Calculated properties

crystal	space group	system	theory	remark	result	observed
carbon diselenide	P4₂/mnm	-	r²SCAN+D3(BJ)	-	density ρ 3.040 g/cc; average nearest-neighbor distance 1.693 angstrom; average distance from the Se site to its first coordination shell 1.693 angstrom	-
AuAl₂S₃I	Cm	-	DFT (PBEsol)	-	electron effective mass 0.20 m_e	-
intermetallic TaPd₈	I4/mmm	-	GFN1-xTB (tight binding)	-	lowest optical phonon frequency at Γ (imaginary shown as negative) 83.65 1/cm	-
Ba6SnO8	Fm-3m	+3% biaxial strain in the (001) plane	mBJ	-	theoretical smallest valence-to-conduction band gap at the same k-point 3.771 eV	-
intermetallic Ti₃Pd₂PtIn₃	P6̄2m	+1.2% uniaxial deformation along [0001]	HISS	doubtful	cell volume per atom 18.0 Å3/atom	-
hafnium copper antimonide (HfCu₆Sb)	P4/mmm	-	r2SCAN meta-GGA	-	density ρ 9.958 g/cc; average nearest-neighbor distance 2.661 angstrom; length of lattice vector a 4.071 angstrom; lattice constant c 6.858 angstrom; avg. NN distance at the Cu site (12 neighbors) 2.734 angstrom	-
intermetallic Co₃Ir₄	I4/mmm	-	MACE-MPA-0 (machine-learned potential)	-	elastic stiffness constant C44 190.5 GPa; Poisson's ratio from the Hill-averaged bulk and shear moduli 0.268; longitudinal acoustic velocity (polycrystalline average) 5.479 km/s; transverse wave speed cT in a polycrystalline solid 3.086 km/s; Debye temperature (elastic) 433.1 K	-
AuGaSeTe	R3m	-	optB88-vdW	-	electronic DOS in a window of about ±0.2 eV centered on the Fermi energy 0.647 states/eV per atom	-
UGa	P-6m2	-	HSE06 hybrid DFT	-	electronic DOS in a window of about ±0.4 eV centered on the Fermi energy 0.718 states/eV per atom; spin polarization around the Fermi energy 12.70 %	-
calcium lead bismuth oxide (Ca₂PbBiO₆)	R3	-	LDA (VWN)	-	electronic DOS in a window of about ±0.2 eV centered on the Fermi energy 0.212 states/eV per atom	-
palladium telluride (PdTe₅)	C2/m	-1% isotropic strain within the (001) plane	WC	-	electronic DOS in a window of about ±0.2 eV centered on the Fermi energy 0.203 states/eV per atom	-
hematophanite-type Pb₄Fe₃O₈Br	-	under an applied pressure of 3 GPa	BEEF-vdW	-	electronic DOS in a window of about ±0.4 eV centered on the Fermi energy 0.404 states/eV per atom; spin polarization around the Fermi energy -65.00 %; maximum site-projected spin moment 3.636 μB	Pb4Fe3O8Br (P4/mmm) at ambient pressure: ordered moment 4.01 μB (for Fe, 10 K, neutron powder diffraction)
molybdenum titanium zirconium nitride (MoTi₅ZrN₇)	R3m	-	r²SCAN-L	doubtful: it includes the strain energy of another functional's geometry	formation enthalpy -1.62 eV atom⁻¹	-
intermetallic FeRu₄In₅	P4/mmm	-	AM05	-	electronic DOS in a window of about ±0.2 eV centered on the Fermi energy 1.115 states/eV per atom; spin polarization around the Fermi energy -27.20 %; maximum site-projected spin moment 2.142 μB	-
Ba2SnO4	Fddd	-	r²SCAN+D3(BJ)	-	cell volume per atom 20.0 Å3/atom	Ba2SnO4 (I4/mmm): volume 16.17 Å³/atom (diffraction)
MgSiS₃	C2/c	-	SCAN	doubtful: it includes the strain energy of another functional's geometry	formation enthalpy -1.09 eV atom⁻¹	-
titanium vanadium molybdenum oxide (TiVMo₂O₆)	R3	+2% uniaxial deformation along [0001]	r2SCAN meta-GGA	-	cell volume per atom 10.5 Å3/atom	-
yttrium copper silver selenide (Y₂CuAgSe₄)	C2/m	C2/m-ordered, unlike-pair fraction 100%	r2SCAN meta-GGA	-	formation enthalpy -1.42 eV atom⁻¹	-
platinum silicide (Pt₃Si)	Pm3̄m	-	r²SCAN+SOC	-	theoretical energy band gap 0.00 eV	-
FeS6F2	P-1	spins alternating (010) planes	rev-vdW-DF2	-	cell volume per atom 18.6 Å3/atom	-
LiNbO3-type TiMnO₃	-	under an applied pressure of 10 GPa	DFT (PBEsol)	-	magnetization M 0.00 μB per atom	-
CmPt₂	Fd3̄m	-	DFT (PBEsol)	-	electronic DOS in a window of about ±0.2 eV centered on the Fermi energy 0.502 states/eV per atom; maximum site-projected spin moment 6.692 μB	-
CdTiBr6	R-3	-	vdW-DF-cx	-	formation enthalpy -1.26 eV atom⁻¹	-
BaSr₂CaMg₄Co₄Ga₈	I4/mmm	-	HSE06 hybrid DFT	-	formation enthalpy -0.16 eV atom⁻¹	-